Simulation summary

Calculations on alpha-CaB4O7 with DFT-HSE06 yield an E_form of -2.72 eV/atom. In the lab, it shows a formation enthalpy of -3340.9 kJ/mol, or -2.8855 eV/atom (298 K). Calculations on CsVO3 (Pbcm, no. 57) with PBE+U (remark: it relaxed far from the starting structure) yield an E_form of -2.46 eV/atom. Calculations on Tl2Ba2CaCu2O8 (I4/mmm, no. 139) with rev-vdW-DF2 yield an E_form of -1.67 eV/atom. Calculations on LuCo3 (R-3m) with B3LYP yield an E_form of -0.16 eV/atom. With optB88-vdW, we obtain for SrO2 (I4/mmm, no. 139) an E_form of -2.19 eV/atom. As measured, it has a formation enthalpy of -640 kJ/mol (298 K). With r2SCAN+D4, we obtain for Heusler Mn2VGa (Fm-3m, no. 225) an E_form of -0.32 eV/atom. Calculations on B2 ZrCo with revTPSS yield an E_form of -0.30 eV/atom. When it is measured, the formation enthalpy is -71.6 kJ/mol (298 K, direct synthesis calorimetry). With r2SCAN+D3, we obtain for alpha-CaSiN2 an E_form of -1.51 eV/atom. Calculations on In4Se3 (Pnnm, no. 58) with HSEsol yield an E_form of -0.51 eV/atom. With PBE+D3, we obtain for Na2W2O7 (Cmce, no. 64) (remark: D3 may have made this false) an E_form of -2.20 eV/atom. When Na2W2O7 (Cmce) is measured, the formation enthalpy is -574.8 kcal/mol (298 K). With rev-vdW-DF2, we obtain for Cd4P2I3 (Pbca, no. 61) an E_form of -0.34 eV/atom. Calculations on Ni3B (Pnma, no. 62) with DFT-PBEsol yield an E_form of -0.30 eV/atom. In experiments on it, the formation enthalpy is -88.9 kJ/mol (orthorhombic, 298 K). Calculations on calcite (CaCO3) with optB86b-vdW yield an E_form of -2.42 eV/atom. Experimentally, CaCO3 (R-3c) has a formation enthalpy of -1207 kJ/mol, or -2.502 eV/atom (trigonal). Calculations on K2WO4 (C2/m, no. 12) with DFT-PBE yield an E_form of -2.22 eV/atom. In experiments on it, the formation enthalpy is -1510.3 kJ/mol. With RPBE, we obtain for chalcopyrite AgInS2 (I-42d) an E_form of -0.42 eV/atom. With DFT-PBE, we obtain for Ba2B10O17 (P-1) (remark: it relaxed far from the starting structure) an E_form of -2.58 eV/atom. Calculations on rhombohedral BiI3 (R-3) with B3LYP (remark: it relaxed far from the starting structure) yield an E_form of -0.52 eV/atom. When BiI3 (R-3) is measured, the formation enthalpy is -150 kJ/mol (298 K). Calculations on ScNi2 (Fd-3m) with r2SCAN+D3 yield an E_form of -0.50 eV/atom. In the lab, it shows a formation enthalpy of -129 kJ/mol, or -0.446 eV per atom (give or take 0.024, by direct synthesis calorimetry). With DFT-HSE06, we obtain for Sn2P2S6 (Pc) (remark: it relaxed far from the starting structure) an E_form of -0.39 eV/atom. With r2SCANh, we obtain for L21 Co2TiGa an E_form of -0.54 eV/atom. Experimentally, it has a formation enthalpy of -216.8 kJ/mol (powder, 298 K, high-temperature direct synthesis calorimetry). With revPBE+D3, we obtain for FeSi-type PdGa an E_form of -0.71 eV/atom. In the lab, it shows a formation enthalpy of -143 kJ/mol (give or take 0.024, by high-temperature direct synthesis calorimetry). With revTPSS, we obtain for BaPd(IO3)4 (P1) an E_form of -0.67 eV/atom. Calculations on zircon-type YbVO4 with optB86b-vdW yield an E_form of -2.89 eV/atom. Calculations on demicheleite-(Cl) (BiSCl) with rVV10 yield an E_form of -0.79 eV/atom. In experiments on it, the formation enthalpy is -208 kJ/mol (give or take 0.023, at 298 K, from decomposition pressures).